Computed values

We ran r2SCAN on Ag3 Se2 Tl1 (C2/m, monoclinic) (-2.4% biaxial strain in the (001) plane) and found that its calculated bandgap energy is 0.55 eV.
We ran HSE06@PBE on 2H-carborundum and found that its calculated bandgap energy is 3.20 eV. In the lab, it shows a band gap of 3.3 eV (2H).
When Al4 As3 P1 (Amm2, orthorhombic) is calculated with GW (G₀W₀@PBEsol), the calculated bandgap energy is 1.90 eV.
We ran PBE on Lu1 O7 Sc1 Si2 (C2, monoclinic) and found that its calculated bandgap energy is 4.69 eV.
We ran HSE06@PBE on a 2D sheet of GST-124 (+3% biaxial strain in its plane) and found that its calculated bandgap energy is 0.48 eV.
When Ruddlesden-Popper dibarium stannate (I4/mmm, tetragonal) (-3.6% biaxial strain in the (001) plane) is calculated with PBE0@PBE, the calculated bandgap energy is 5.07 eV.
We ran LDA on beta-trisilicon tetranitride and found that its calculated bandgap energy is 4.20 eV. Experiment gives Si3N4 (amorphous) a band gap of 5.0 eV (298 K).
When Al1 Ga1 O3 (Pmn21, orthorhombic) (-1% biaxial strain in the (001) plane) is calculated with r2SCAN, the calculated bandgap energy is 3.14 eV. Measurements on Al1 Ga1 O3 (alloy, R-3c) find a band gap of 6.45 eV (film, XPS energy-loss onset).
We ran revPBE on Co1 Ni7 Si4 (P-3m1, trigonal) and found that its calculated bandgap energy is 0.00 eV.
We ran r2SCAN on Co1 Mo4 Ru1 (R-3m, rhombohedral) and found that its calculated bandgap energy is 0.00 eV.
When CsCl-type titanium monoaluminide is calculated with PBEsol, the calculated bandgap energy is 0.00 eV. In the lab, TiAl (P4/mmm) shows a band gap of 0 eV (metallic, no gap).
We ran LAK on a 2D sheet of Mo1 Se4 W1 (+2.4% biaxial strain in its plane) and found that its calculated bandgap energy is 1.52 eV.
When a 2D sheet of S4 Sn1 Zr1 (+1.6% uniaxial strain in its plane, at right angles to a shortest lattice vector) is calculated with PBEsol, the calculated bandgap energy is 0.17 eV.
We ran HSE06 on In2 La1 Lu1 O6 (R32, rhombohedral) and found that its calculated bandgap energy is 4.21 eV.
We ran PBE on Ge6 Si5 Sn1 (P-4m2, tetragonal) (+3.38% shear strain between [110] and [001]) and found that its calculated bandgap energy is 0.19 eV.
When O6 Sn5 Zn1 (Pmm2, orthorhombic) (+1% uniaxial strain along [010]) is calculated with PBE+D3(BJ), the calculated bandgap energy is 0.23 eV.
We ran r2SCAN on O6 Sn1 Sr2 Ti1 (Fm-3m, cubic) and found that its calculated bandgap energy is 3.58 eV.
We ran PBE on RuCuAl4 (P21/m) (+3% uniaxial strain along [001]) and found that its calculated bandgap energy is 0.00 eV.
We ran PBE on Al1 In2 O6 Sc1 (R3, rhombohedral) and found that its calculated bandgap energy is 2.26 eV.
When O8 Si1 Ti3 (C2/m, monoclinic) (on the lattice of Ge3SiO8) is calculated with PBE, the calculated bandgap energy is 1.47 eV.
We ran AM05 on B1 Ni6 Si2 (P-62m, hexagonal) (+0.75% shear strain between [1-100] and [11-20]) and found that its calculated bandgap energy is 0.00 eV.
We ran PW91 on Hf1 N2 Nb1 (P3m1, trigonal) and found that its calculated bandgap energy is 0.00 eV.
When Cl4 Ge1 Sr1 (P4/nmm, tetragonal) (on the lattice of BaGeCl4) is calculated with HSE06@PBE, the calculated bandgap energy is 4.09 eV.
When C2 Ge2 Si3 Sn1 (Cm, monoclinic) (+0.5% biaxial strain in the (010) plane) is calculated with GFN1-xTB (tight binding), the calculated bandgap energy is 0.00 eV.